{"compound": "Pb4SSeTe2", "space_group": "C2/m, No. 12", "system": "uniaxially strained by +0.75% along [100]", "method": "LDA", "remark": "doubtful: the gap is so narrow that the bands may be inverted", "average electron effective mass [mₑ]": 0.11}
{"compound": "In2CuGeO6", "space_group": "P-6m2, No. 187", "method": "MACE-MPA-0 (machine-learned potential)", "remark": "without LO-TO splitting", "top zone-centre optical mode [cm^-1]": 688}
{"compound": "Sn2GeSi4", "space_group": "R3m, No. 160", "method": "GGA-PBE", "volume [Å³ per atom]": 25}
{"compound": "Y2Ge2O5", "space_group": "P-3m1, No. 164", "method": "MACE-MPA-0 (machine-learned potential)", "remark": "doubtful: it includes the strain energy of another functional's geometry", "E_form [eV per atom]": -2.3}
{"compound": "BN", "space_group": "F-43m", "system": "-2% biaxial strain in the (001) plane", "method": "r²SCAN", "strain energy [meV atom⁻¹]": 14.52, "average in-plane stress (tensile positive) [GPa]": -19.87}
{"compound": "wurtzite magnesium selenide", "method": "PBE+D3(BJ)", "E_form [eV per atom]": -1.2, "experiment": "MgSe (phase not stated): formation enthalpy = -65.2 kcal/mol (298 K)"}
{"compound": "Zn3HgSSe2Te", "space_group": "Pm", "method": "GGA-PBE", "mass density [g/cc]": 5.757, "average distance from each atom to its closest neighbor [angstrom]": 2.500, "cell length a [angstrom]": 7.236, "unit-cell parameter b [angstrom]": 4.150, "unit cell dimension c [angstrom]": 7.266, "β (conventional cell) [degrees]": 109.2}
{"compound": "gamma-indium monoselenide", "method": "LDA", "second-order elastic constant C44 [GPa]": 10.33}
{"compound": "Ag7Zn", "space_group": "Pmm2, No. 25", "method": "GGA-PBEsol", "mass density [g/cc]": 10.44, "average distance from each atom to its closest neighbor [angstrom]": 2.802, "cell length a [angstrom]": 2.868, "unit-cell parameter b [angstrom]": 4.655, "unit cell dimension c [angstrom]": 9.778, "average distance from the Zn site to its 12 nearest neighbors [angstrom]": 2.820}
{"compound": "Cs2AgSbI6", "space_group": "P4/mmm", "system": "-2.25% uniaxial strain along [110], other dimensions held", "method": "MACE-MPA-0 (machine-learned potential)", "strain energy [meV atom⁻¹]": 2.300, "longitudinal stress in uniaxial tension (+) or compression (−) [GPa]": -0.733}
{"compound": "Hf2CSn MAX phase", "space_group": "P63/mmc, No. 194", "method": "WC", "average DOS within approximately ±0.2 eV of the Fermi level [states/eV per atom]": 0.384}
{"compound": "Bi2Mn2Ba", "space_group": "I4/mmm, No. 139", "method": "GGA-PBEsol", "remark": "not the ground state", "average DOS within approximately ±0.2 eV of the Fermi level [states/eV per atom]": 0.948, "spin polarization near the Fermi level [%]": -46.44, "maximum spin magnetic moment on a single atom [μ_B]": 3.674, "experiment": "ordered moment = 3.83 μB (ThCr2Si2-type, single crystal, for Mn, 4 K, single-crystal neutron diffraction)"}
{"compound": "Sc6ZnInC2", "space_group": "P4/mmm", "system": "on the lattice of Lu6ZnInC2", "method": "GGA-PBEsol", "average distance from each atom to its closest neighbor [angstrom]": 2.546, "average distance from the Sc site to its 2 nearest neighbors [angstrom]": 2.352}
{"compound": "InScO3", "space_group": "R32, No. 155", "system": "ordered, space group R32, 88% unlike pairs", "method": "GGA-PBEsol", "modulus of rigidity (Hill average) [GPa]": 68.90, "modulus of elasticity (Hill average) [GPa]": 182.9, "maximum zone-centre phonon frequency ω_max of the modelled cell [cm^-1]": 630.0, "configurational energy (R3c ordering taken as zero) [meV atom⁻¹]": 2.564}
{"compound": "CuAu-ordered Ga0.5Al0.5As", "system": "uniaxially strained by +2% along [001]", "method": "r²SCAN", "remark": "without LO-TO splitting", "top zone-centre optical mode [cm^-1]": 373}
{"compound": "ordered NbAs0.5P0.5", "space_group": "Imm2, No. 44", "system": "biaxial ε_∥ = -1.5%, (001) plane", "method": "GGA-PBEsol", "volume [Å³ per atom]": 16}
{"compound": "Fe2La2BaO7", "space_group": "I4/mmm, No. 139", "method": "PBE+U", "cell length a [angstrom]": 3.979, "unit cell dimension c [angstrom]": 20.77, "experiment": "a = 3.95 Å (tetragonal, approximate value)"}
{"compound": "HfTaSi2", "space_group": "Cmmm", "method": "PET-MAD-S 1.6 (machine-learned potential)", "volume [Å³ per atom]": 17}
{"compound": "AlIn3P3As", "space_group": "P3m1, No. 156", "system": "uniaxially strained by -0.75% along [0001]", "method": "PET-OMat-S (machine-learned potential)", "strain energy [meV atom⁻¹]": 0.484, "longitudinal stress in uniaxial tension (+) or compression (−) [GPa]": -0.811}
{"compound": "WTiAg2O6", "space_group": "R3, No. 146", "method": "GGA-PBEsol", "remark": "doubtful", "average electron effective mass [mₑ]": 1.36}
{"compound": "B2 MgAu", "space_group": "Pm-3m", "method": "GGA-PBE", "average DOS within approximately ±0.2 eV of the Fermi level [states/eV per atom]": 0.280, "average v_F [10⁵ m/s]": 12.98}
{"compound": "ordered Ga0.75Al0.25P", "space_group": "P3m1, No. 156", "system": "+2% uniaxial deformation along [0001], cell otherwise fixed", "method": "rSCAN", "hole conductivity effective mass (directional harmonic mean) [mₑ]": 0.296, "strain energy [meV atom⁻¹]": 4.812, "longitudinal stress in uniaxial tension (+) or compression (−) [GPa]": 3.783}
{"compound": "cobalt (Co)", "space_group": "Fm-3m, No. 225", "method": "GGA-PBEsol", "incompressibility [GPa]": 244, "experiment": "bulk modulus = 187 GPa (fcc)"}
{"compound": "Nb2SrC2", "space_group": "P2/m, No. 10", "method": "SevenNet-l3i5 (machine-learned potential)", "lowest zone-center optical phonon frequency (negative if imaginary) [cm^-1]": 72.87}
{"compound": "PbTiO2S", "space_group": "P4/mmm", "method": "GGA-PBE", "calculated min. direct gap [eV]": 0.300}
{"compound": "CuIrTi2", "space_group": "P21/m, No. 11", "system": "lattice fixed to that of Ti2CoCu", "method": "rev-vdW-DF2", "average DOS within approximately ±0.2 eV of the Fermi level [states/eV per atom]": 0.788}
{"compound": "TiCoAgAl", "space_group": "P4mm", "method": "EAM (force field)", "remark": "doubtful: it relaxed to a cell whose proportions differ from the given one's by over 8%", "volume [Å³ per atom]": 16}
{"compound": "δ-molybdenum mononitride", "space_group": "P63mc, No. 186", "system": "biaxial ε_∥ = -0.75%, (0001) plane", "method": "GGA-PBEsol", "volume [Å³ per atom]": 10, "experiment": "unstrained MoN (P63mc): volume = 10.01 Å³/atom (diffraction)"}
{"compound": "ordered CsCl0.5Br0.5", "space_group": "Fm-3m, No. 225", "method": "SevenNet-l3i5 (machine-learned potential)", "remark": "without LO-TO splitting", "top zone-centre optical mode [cm^-1]": 86}
{"compound": "aluminum arsenide (AlAs)", "method": "PBE+D3(BJ)", "static k value": 11, "experiment": "static permittivity = 10.1 (zincblende, 300 K)"}
{"compound": "beta-Ge3N4", "space_group": "P63/m", "system": "+3% biaxial strain in the (0001) plane", "method": "r²SCAN", "volume [Å³ per atom]": 13}
{"compound": "B1 holmium mononitride", "method": "GGA-PBEsol", "incompressibility [GPa]": 176}